| formula | space group | system | experiment | functional | remark | result |
|---|---|---|---|---|---|---|
| Mg2Pb3S5 | C2/m | Na substituting for Mg, 1 in 6 | - | r2SCAN+rVV10 | doubtful | ΔE_sub 1.10 eV |
| monoclinic Hf₆CuZn₅ | C2/m, #12 | Au replacing Zn (site 1 of 3), 1 out of 10 | - | r2SCAN | - | cell parameter a 8.075 Å; lattice constant b 13.85 Å; c-axis length 4.619 Å; doped-site bond distance d_avg, averaged over the 8 nearest neighbours 2.881 Å; relative change in mean atomic volume 0.924 % |
| triclinic ordered Hf₀.₅Zr₀.₅SnSe₄ | P1̄, #2 | - | - | rVV10 | doubtful: it relaxed to a cell whose proportions differ from the given one's by over 8% | bulk elastic modulus 34 GPa |
| monoclinic Fe₅Al | C2/m, #12 | Mn replacing Fe (next to 8 Fe), 1 out of 20 | - | HSE06 | doubtful: it includes the strain energy of another functional's geometry | ΔE_sub 0.81 eV |
| Fe12SiGe3 | Pm-3m | - | - | TM | - | DOS within ~0.4 eV of EF 0.825 states/eV per atom; degree of spin polarisation around EF -1.81 %; maximum local spin moment 2.598 μB |
| In4Ga2P5As | Pm | neutral Ga vacancy (next to 4 P), 24-atom cell | - | PBEsol | doubtful | total spin moment per cell 0.332 μB; maximum local spin moment 0.057 μB |
| cubic TiTaMoRh(110) surface | F4̄3m, #216 | t_film = 8.8 Å | - | HSEsol+SOC | doubtful: it includes the strain energy of another functional's geometry | surface energy σ 3.07 J/m^2 |
| monoclinic ScInZnSe₃(010) surface | P2₁/m, #11 | t_film = 3.9 Å | - | HSEsol | - | theoretical band gap 2.77 eV |
| tetragonal Cs₂SnBr₄I₂ | I4/mmm, #139 | - | Cs2SnBr4I2 (alloy, Fm-3m): optical gap = 1.63 eV (film, UV-vis-NIR absorption edge) | M06-SX | - | theoretical band gap 2.19 eV |
| rhombohedral ordered K₀.₅Na₀.₅HgBr₃ | R3̄, #148 | neutral Hg-site vacancy, pure-element reservoirs, 40-atom supercell | - | PBEsol | - | ΔEf 3.07 eV |
| BaSb2B2O7 | R32 | - | - | r2SCAN | - | cell volume per atom 13.8 Å³ per atom |
| CsHS2O7 | P-1 | (001) surface, 8.6 Å film | - | HSE06 | - | surface energy σ 0.12 J/m^2 |
| tetragonal Mg₄NbPd₅(110) surface | P4/mmm, #123 | t_film = 8.3 Å | - | PBEsol | - | surface energy σ 1.51 J/m^2 |
| trigonal TiSn₃S₆Se₂ | P3m1, #156 | neutral S-site vacancy (site 4 of 6), supercell size: 36 atoms | - | LDA | doubtful: the moment doesn't fit the electron count, so bands are partly filled on this k-mesh | total spin moment per cell 1.831 μB; maximum local spin moment 0.650 μB |
| orthorhombic RuWNiCuAl₄ | Fmm2, #42 | - | - | vdW-DF | doubtful: it includes the strain energy of another functional's geometry | formation enthalpy -0.34 eV atom⁻¹ |
| Nb2RuSi2 | P4/mbm | (100) surface, 6.1 Å film | - | PBEsol | - | surface energy σ 2.79 J/m^2 |